Calculated properties

Within revPBE, wurtzite gallium nitride (P6_3mc) is found to have an average volume per atom of 12.1 Å^3/atom. Measurements on it find a volume of 11.52 Å³/atom (diffraction). tetragonal Al2NP (P-4m2) was studied in PBE+D3(BJ), where its wavenumber of the lowest-lying optical phonon at the Brillouin zone centre (negative if imaginary) equals 211.8 1/cm. Within mBJ, NiWO4 (P2/c) (-2.4% uniaxial strain along [001]) is found to have a largest single-site spin moment (m_max) of 1.796 Bohr magnetons. In the lab, NiWO4 (P2/c) shows an ordered moment of 2.25 μB (for Ni, by neutron diffraction, on a single crystal). rhombohedral FePd (iron palladium) (R-3m) was studied in EAM (force field), where its average volume per atom equals 13.3 Å^3/atom.